The point defect Ge(In) (next to 1 As and 3 P) in In2PAs [R3m] (1 in 14) was studied in GGA-PBE, where its cell length a equals 4.288 angstrom, its c lattice constant equals 21.02 angstrom, its average bond length at the dopant site (4 nearest neighbors) equals 2.490 angstrom and its relative change in volume per atom equals -0.787 %.
Within GGA-PBEsol, In substituting for Sn in TiSnSe [P3m1] (25% In) is found to have a cell length a of 3.341 angstrom, a c lattice constant of 6.294 angstrom, an average bond length at the dopant site (12 nearest neighbors) of 3.195 angstrom and a relative change in volume per atom of -0.200 %.
Within GGA-PBEsol, Cd substituting for Al in GaAlO3 [P-1] (1 in 6) is found to have a cell length a of 3.021 angstrom, a b-axis length of 5.785 angstrom, a c lattice constant of 6.271 angstrom, an average bond length at the dopant site (6 nearest neighbors) of 2.217 angstrom and a relative change in volume per atom of 4.251 %.
The point defect Zn(Ga) in PtGa2 [I4/mmm] (under -0.8% of biaxial strain in the (001) plane, 25% Zn) was studied in GGA-PBE, where its cell length a equals 4.215 angstrom, its c lattice constant equals 6.055 angstrom, its average bond length at the dopant site (4 nearest neighbors) equals 2.613 angstrom and its relative change in volume per atom equals -0.489 %.
Within GGA-PBE, the point defect N(O) (2-fold site) in titanium dioxide [Pnma] (1 in 16) is found to have a cell length a of 6.074 angstrom, a b-axis length of 3.806 angstrom, a c lattice constant of 8.935 angstrom, an average bond length at the dopant site (2 nearest neighbors) of 1.896 angstrom and a relative change in volume per atom of 1.199 %.
Within GGA-PBEsol, MnP-type nickel germanide is found to have a cell length a of 5.294 angstrom, a b-axis length of 3.465 angstrom, a c lattice constant of 5.722 angstrom, a ρ_calc of 8.309 g cm⁻³, an avg. NN distance rNN of 2.324 angstrom and a shortest interatomic distance d_min of 2.324 angstrom. Experiment gives it a = 5.381, b = 3.428, c = 5.811 Å (on the paper's own axes).
Within r²SCAN, the point defect Mg(Al) (next to 2 As and 2 P) in Ga3Al2P3As2 [Cm] (16.7% Mg) is found to have a cell length a of 13.09 angstrom, a b-axis length of 3.915 angstrom, a c lattice constant of 9.636 angstrom, an average bond length at the dopant site (4 nearest neighbors) of 2.515 angstrom and a relative change in volume per atom of 0.963 %.
Within GGA-PBEsol, the point defect C(N) in zirconium nitride [P6_3/mmc] (under +0.8% of biaxial strain in the (0001) plane, 1 in 18) is found to have a cell length a of 3.190 angstrom, a c lattice constant of 5.428 angstrom, an average bond length at the dopant site (6 nearest neighbors) of 2.285 angstrom and a relative change in volume per atom of 0.148 %.
Within GGA-PBE, B6N5P [Cm] is found to have a cell length a of 10.02 angstrom, a b-axis length of 2.664 angstrom and a c lattice constant of 6.442 angstrom.
GaAlNAs [P3m1] was studied in GGA-PBE, where its cell length a equals 3.620 angstrom, its c lattice constant equals 6.033 angstrom, its ρ_calc equals 4.503 g cm⁻³, its avg. NN distance rNN equals 2.078 angstrom and its shortest interatomic distance d_min equals 1.889 angstrom.
A substitutional vanadium impurity at the Ta site in HfTaNbC3 [P3m1] (1 in 4) was studied in r²SCAN, where its cell length a equals 3.188 angstrom, its c lattice constant equals 7.786 angstrom, its average bond length at the dopant site (6 nearest neighbors) equals 2.208 angstrom and its relative change in volume per atom equals -1.300 %.
Within GGA-PBE, the point defect Na(Pb) (site 2 of 2) in Pb3SnSe4 [R-3m] (1 in 12) is found to have a cell length a of 4.337 angstrom, a c lattice constant of 42.83 angstrom, an average bond length at the dopant site (6 nearest neighbors) of 3.081 angstrom and a relative change in volume per atom of -1.452 %.